DFT results

DFT (PBEsol) run on orthorhombic CsUZrTe5 in No. 51 finished: longest Zr bond length in the first coordination shell = 3.099 Å
HLE16 run on Mg3Pb3Se5Te in P3m1 finished: electron band mass = 1.02 m0
HSE06 hybrid DFT run on cubic Cu3As in No. 223 (remark: doubtful: it includes the strain energy of another functional's geometry) finished: ΔEf = 0.01 eV per atom [measured: Cu3As (phase not stated): formation enthalpy -2.8 kcal/mol (298 K)]
MACE-MPA-0 (machine-learned potential) run on Sr2MgGa2As4 in C2/m finished: ΔEf = -0.70 eV per atom
MACE-MPA-0 (machine-learned potential) run on rhombohedral BaNiGe2 in No. 166 finished: incompressibility = 62 GPa
HSE06 hybrid DFT run on tetragonal InGa2AlP4 in No. 82 finished: incompressibility = 82 GPa
DFT (PBEsol) run on OsAsSe in P21/c finished: average volume per atom = 17.5 Å3/atom
RPA@r²SCAN run on orthorhombic TaRh2 in No. 65 finished: ΔEf = -0.60 eV per atom
r2SCAN meta-GGA run on trigonal Mg4SnSiO8 in No. 156, ε_[1-100] = +2%, uniaxial finished: hole eff. mass (directional harmonic avg.) = 3.621 m0, strain energy = 0.575 meV/atom, σ_uniaxial (tensile > 0) = 0.903 GPa
rVV10 run on SiMnSe4 in C2/m finished: lowest Γ-point phonon frequency excluding acoustic modes (imaginary reported as negative) = 96.01 cm-1
DFT (PBEsol) run on trigonal RbLiWO4 in No. 159 finished: electron band mass = 0.62 m0
r2SCAN meta-GGA run on orthorhombic CoPdInSb in No. 31 (remark: doubtful: it includes the strain energy of another functional's geometry) finished: ΔEf = -0.16 eV per atom
DFT (PBEsol) run on ZnBr2, 2D sheet finished: E_vac − E_VBM = 6.94 eV
MACE-MPA-0 (machine-learned potential) run on Sr2PtCoSi2 in P-4m2, +0.8% biaxial strain in the (001) plane (remark: doubtful: it relaxed to a cell whose proportions differ from the given one's by over 8%) finished: strain energy = 0.520 meV/atom, mean biaxial stress (tension positive) = 0.427 GPa
DFT (PBEsol) run on rhombohedral Cs3MoO3H3 in No. 146, ε_[1-100] = +2%, uniaxial (remark: doubtful: the cell's symmetry or starting geometry may have kept it from a lower structure) finished: electron band mass = 1.04 m0
DFT (PBEsol) run on Bi2Sb2STe5, sheet finished: E_vac − E_VBM = 5.06 eV
WC run on tetragonal ThPb in No. 123 finished: D(E) averaged from about 0.2 eV below to about 0.2 eV above EF = 0.766 states/eV per atom, average Fermi velocity = 4.277 10⁵ m/s
OFR2 run on tetragonal Sc5Ag4Tl in No. 123 (remark: doubtful: the average over energy may be far from the value at the Fermi level itself, and can even change the other way) finished: D(E) averaged from about 0.2 eV below to about 0.2 eV above EF = 0.791 states/eV per atom
DFT (PBEsol) run on rhombohedral ordered Mg0.5Zn0.5Se in No. 160, +2.4% (10-10) biaxial strain finished: electron band mass = 0.12 m0
DFT (PBEsol) run on cubic Co7Cu in No. 225 finished: incompressibility = 234 GPa
HSE06 hybrid DFT run on trigonal CaSn2Te3 in No. 164 finished: calculated minimum direct energy gap = 1.028 eV, median optical excitation energy = 2.958 eV
r2SCAN meta-GGA run on monoclinic NbCo2 in No. 12 (remark: doubtful: it relaxed to a cell whose proportions differ from the given one's by over 8%) finished: average volume per atom = 13.0 Å3/atom [measured: NbCo2 (Fd-3m): volume 12.95 Å³/atom (diffraction)]
LAK run on monoclinic Ir2Ge3 in No. 15, at the lattice parameters of Co2Ge3 finished: D(E) averaged from about 0.2 eV below to about 0.2 eV above EF = 0.195 states/eV per atom
HSE06 hybrid DFT run on body-centered cubic Ag3PO4, +2.25% (001) biaxial strain, out-of-plane dimension fixed finished: calculated band gap Eg = 1.76 eV